crystal  symmetry  method  result  experiment
Cu3PS4  P-43m  PET-OMAD-S (machine-learned potential)  volume 16.8 Å³/atom  Cu3PS4 (Pmn21): volume = 17.52 Å³/atom (diffraction)
Ge<sub>3</sub>Si<sub>11</sub>  R3m, No. 160  r2SCAN  mean electron effective mass 0.26 m_e  -